Simulation summary

Within DFT-r2SCAN, SrCu$_2$PdO$_4$ [P4$_2$/mmc] is found to have a crystal density of 6.81 g/cm^3, an energy relative to competing phases of 43 meV/atom, a cohesive energy of the solid of 4.43 eV/atom and a density of states at the Fermi energy of 0.16 per eV per atom.

Cs2MgBr4 [I4/mmm] was studied in HSEsol, where its theoretical smallest valence-to-conduction band separation at the same k-point equals 5.19 eV, its crystal density equals 4.04 g/cm^3 and its energy relative to competing phases equals 4 meV/atom.

Within DFT-r2SCAN, the (21-31) surface of SmMgIn [P-62m] is found to have a surface energy of 1.12 J/m^2.

Pb$_2$ZrO$_4$ [I4/mmm] was studied in r²SCAN+rVV10, where its bulk modulus K equals 57 GPa.

Experimentally, CdCO3 (R-3c) has a volume of 11.39 Å³/atom (diffraction). otavite (CdCO$_3$) [R-3c] was studied in DFT-PBE, where its volume equals 12.0 Å³/atom.

Within DFT-r2SCAN, CuAlSnS$_4$ [Cmcm] is found to have a bulk modulus K of 80 GPa.

NiFeO(AsO$_4$) [Pnma] was studied in r²SCAN+U, where its maximum altermagnetic splitting ΔE$_{max}$ equals 0.18 eV, its average altermagnetic spin splitting equals 0.019 eV and its energy gain of the most stable altermagnetic configuration over the lowest non-altermagnetic one equals 8.5 meV per magnetic atom.

Within r²SCAN+rVV10, RbMn4AsS3 [I4mm] is found to have a crystal density of 4.09 g/cm^3, an energy relative to competing phases of 82 meV/atom and a cohesive energy of the solid of 3.93 eV/atom.

In the lab, BeB6 (phase not stated) shows a formation enthalpy of -26 kcal/mol (298 K). BeB$_6$ [Fm-3m] was studied in DFT-PBE, where its ΔE$_f$ equals 0.19 eV/atom.

Within r²SCAN+rVV10, UPH [P-6m2] is found to have a crystal density of 9.47 g/cm^3, a cohesive energy of the solid of 4.88 eV/atom and a density of states at the Fermi energy of 0.077 per eV per atom.

PrNdN2 [R-3m] was studied in r²SCAN+rVV10, where its ΔE$_f$ equals -1.62 eV/atom.

Ca$_2$RhSi$_2$ [C2/m] was studied in DFT-r2SCAN, where its net spin moment equals 0.00 μB per atom.

When Cr2Se3 (R-3) is measured, the ordered moment is 2.6 μB (for Cr, 6.5 K, quoted from the magnetic structure study of Adachi et al.). Cr$_2$Se$_3$ [R-3c] was studied in DFT-r2SCAN, where its maximum magnetic moment on an individual atom equals 2.95 Bohr magnetons, its magnetic polarization J equals 0.70 T and its energetic preference for ferromagnetism over the lowest-lying alternative ordering equals 39 meV per magnetic atom.

Within DFT-PBE, ZrGeAs [P4/nmm] is found to have a ΔE$_f$ of -0.74 eV/atom.

Ag$_6$HgO$_8$ [Fm-3m] was studied in DFT-r2SCAN, where its ΔE$_f$ equals -0.14 eV/atom.

Li$_4$BeO$_3$ [P-1] was studied in DFT-PBE, where its theoretical smallest valence-to-conduction band separation at the same k-point equals 5.19 eV.

FeCr$_2$TiO$_6$ [R3] was studied in DFT-r2SCAN, where its ΔE$_f$ equals -2.46 eV/atom.

Within r²SCAN+rVV10, RbAu$_2$Br$_7$ [C2/c] (no spin) is found to have a volume of 31.5 Å³/atom.

Ca$_3$Cu$_4$Si$_2$ [C2] was studied in DFT-r2SCAN, where its ΔE$_f$ equals -0.31 eV/atom.

NaSn$_3$SbTe$_5$ [R3m] (gap: HSE06, wavelength: 589, thickness: 500) was studied in r²SCAN+rVV10 with independent particles and HSE06's gap, where its ion-clamped dielectric constant within the independent-particle approximation (IPA) equals 28.29.

Na2ZrF6 [Fm-3m] was studied in DFT-HSE06, where its net spin moment equals 0.00 μB per atom.

Within PBEsol+DMFT at 600 K with a fixed double counting, CoTaTe$_2$ [P2$_1$/c] is found to have a minimum of the magnetic-ion character at the VBM and at the CBM (DMFT, 0 if gapless or if the gap is set by a wide band) of 0.0 %.

NaInTe$_2$ [I4/mcm] was studied in r²SCAN+rVV10, where its energy released on O$_2$ uptake equals 4.93 eV per molecule and its first-step O$_2$ uptake by mass equals 4.7 %.

Within DFT-r2SCAN, Mn$_4$TaS$_8$ [C2/m] is found to have a ΔE$_f$ of -0.90 eV/atom.

Experiment gives ThCl4 (I41/amd) a cohesive energy of 4.75 eV per atom (heats of formation). Experiment gives ThCl4 (ThCl4 type, body-centred tetragonal, I41/amd) a density of 4.6 g/cm³ (X-ray density, X-ray diffraction). Within r²SCAN+rVV10, ThCl$_4$ [I422] is found to have a crystal density of 4.95 g/cm^3, an energy relative to competing phases of 117 meV/atom and a cohesive energy of the solid of 4.79 eV/atom.

Ca$_2$CoFeO$_6$ [P-1] was studied in r²SCAN+U, where its maximum magnetic moment on an individual atom equals 3.12 Bohr magnetons, its magnetic polarization J equals 0.77 T, its Fermi-level spin polarization magnitude equals 100 % and its energetic preference for ferromagnetism over the lowest-lying alternative ordering equals 44 meV per magnetic atom.

Within DFT-r2SCAN, NbI$_3$ [P6$_3$/mcm] is found to have a volume of 39.7 Å³/atom.

Within DFT-r2SCAN, TaCo$_2$B$_4$ [P4$_2$/mmc] is found to have a crystal density of 9.73 g/cm^3, a cohesive energy of the solid of 6.50 eV/atom and a density of states at the Fermi energy of 0.25 per eV per atom.

Within DFT-HSE06, Li$_7$MgMoO$_6$F$_3$ [P312] is found to have a theoretical band gap of 4.20 eV.

Experiment gives MnF2 (P42/mnm) a density of 3.98 g/cm³ (single crystal). Within r²SCAN+U, MnF$_2$ [P-1] is found to have a crystal density of 3.87 g/cm^3.

Within DFT-PBE, Rh$_2$ZrIn [Fm-3m] is found to have a ΔE$_f$ of -0.72 eV/atom.

ordered Rb$_{0.5}$Na$_{0.5}$MnAs [P4/nmm] was studied in DFT-r2SCAN, where its volume equals 23.7 Å³/atom.